First-principles data

Task: estimate the LDA result for PbSi11 in P3m1, trigonal.
Answer: volume 20.7 Å³ per atom

Task: estimate the PET-MAD-S 1.6 (machine-learned potential) result for CsCuO2 in Cmcm, orthorhombic (-0.75% (001) biaxial strain).
Answer: volume 21.5 Å³ per atom
Experiment gives unstrained CsCuO2 (Cmcm) a volume of 21.59 Å³/atom (diffraction).

Q: What does r2SCAN+D3(BJ) give for 4H-SnS2 in P63mc?
A: The volume is 23.0 Å³ per atom.

Q: What does r2SCAN give for Si2GeSn in P3m1, trigonal (+1.5% (0001) biaxial strain)?
A: The volume is 24.9 Å³ per atom.

Q: What does LDA give for CsSnIBr2 in P4/mmm (+1% uniaxial strain along [110])?
A: The volume is 39.9 Å³ per atom.

Q: What does revPBE+D3(BJ) give for CuPt-type InGaP2?
A: The volume is 22.9 Å³ per atom.

Task: estimate the PET-OMAD-S (machine-learned potential) result for Hf2ZrTiO8 in C222 (+0.8% uniaxial strain along [001]).
Answer: volume 13.3 Å³ per atom

Task: estimate the Stillinger-Weber (force field) result for HgS in P6_3mc, hexagonal.
Answer: volume 25.1 Å³ per atom
In the lab, HgS (F-43m) shows a volume of 25.05 Å³/atom (diffraction).

Task: estimate the PET-OMat-S (machine-learned potential) result for L10 FeNi in P4/mmm (+2% biaxial strain in the (001) plane).
Answer: volume 11.4 Å³ per atom
As measured, unstrained FeNi (P4/mmm) has a volume of 11.49 Å³/atom (diffraction).

Task: estimate the PET-OMat-S+D3(BJ) (machine-learned potential) result for KLuS2 in R-3m, rhombohedral.
Answer: volume 24.0 Å³ per atom
As measured, it has a volume of 24.61 Å³/atom (301 K, diffraction).

Task: estimate the PBE result for SnHfO4 in I41md.
Answer: volume 12.7 Å³ per atom

Q: What does GFN1-xTB (tight binding) give for SnSiGe2 in R3m, rhombohedral (+1.6% (0001) biaxial strain)?
A: The volume is 26.1 Å³ per atom.

Task: estimate the PBEsol result for CoAl7 in Pmmm (+0.5% biaxial strain in the (001) plane).
Answer: volume 14.8 Å³ per atom

Task: estimate the PBE result for Tm3Cr11C4 in Cmmm, orthorhombic.
Answer: volume 12.4 Å³ per atom

Task: estimate the PET-MAD-S 1.6 (machine-learned potential) result for MgHfHg6 in P-6m2 (-0.75% uniaxial strain along [0001]).
Answer: volume 21.6 Å³ per atom

Task: estimate the PBE+U result for V2Bi2Al2O9 in Pbam, orthorhombic.
Answer: volume 13.6 Å³ per atom

Task: estimate the PBEsol result for YSc2Ga2N5 in R3m, rhombohedral.
Answer: volume 11.1 Å³ per atom

Q: What does GFN1-xTB (tight binding) give for Sn3Ge3Si2 in P3m1, trigonal (P = 3 GPa)?
A: The volume is 25.6 Å³ per atom.

Task: estimate the PET-OMat-S (machine-learned potential) result for Hf2TiNiSi8 in Pm.
Answer: volume 15.3 Å³ per atom

Task: estimate the LDA result for MgCd2Te3 in I-4m2.
Answer: volume 32.5 Å³ per atom

Q: What does PBE give for 4H diamond (C)?
A: The volume is 5.7 Å³ per atom.
Experiment gives C (Fd-3m) a volume of 5.67 Å³/atom (diffraction).

Q: What does Tersoff (force field) give for alpha-quartz SiO2 (uniaxial strain ∥ [0001]: -1.2%)?
A: The volume is 13.7 Å³ per atom.
Experiment gives unstrained SiO2 (P3221) a volume of 12.55 Å³/atom (diffraction).

Task: estimate the SevenNet-l3i5 (machine-learned potential) result for MgCdAl4O8 in F-43m, cubic.
Answer: volume 10.4 Å³ per atom

Q: What does PBE+U give for MnCoCr4O8 in F-43m, cubic?
A: The volume is 11.1 Å³ per atom.

Task: estimate the PBEsol result for SnWO5 in Amm2, orthorhombic.
Answer: volume 14.0 Å³ per atom

Q: What does PBEsol give for cubic HfV2O7 in Pa-3, cubic (+2.4% (111) biaxial strain)?
A: The volume is 17.8 Å³ per atom.
Experiment gives unstrained HfV2O7 (Pa-3) a volume of 16.77 Å³/atom (diffraction).

Q: What does PBE give for TiO2 in P3221?
A: The volume is 20.2 Å³ per atom.
As measured, TiO2 (P42/mnm) has a volume of 10.38 Å³/atom (diffraction).

Task: estimate the LDA result for ZrTiSi2 in Pmm2 (at 5 GPa).
Answer: volume 14.9 Å³ per atom

Task: estimate the r2SCAN result for La3Ni2B2N3 in I4/mmm, tetragonal (+1.2% (001) biaxial strain).
Answer: volume 14.2 Å³ per atom
In experiments on unstrained La3Ni2B2N3 (I4/mmm), the volume is 14.38 Å³/atom (diffraction).

Task: estimate the MACE-MPA-0 (machine-learned potential) result for CrTiCN in Cm, monoclinic (+1% (001) biaxial strain).
Answer: volume 8.9 Å³ per atom

Task: estimate the PET-MAD-S 1.6 (machine-learned potential) result for Ba4Nb2O9 in P6_3/m, hexagonal (+1.6% (0001) biaxial strain).
Answer: volume 17.9 Å³ per atom

Task: estimate the rigid-ion Morse (force field) result for TiSi2O6 in C222, orthorhombic (ordering with C222 symmetry, 33% of pairs unlike).
Answer: volume 15.4 Å³ per atom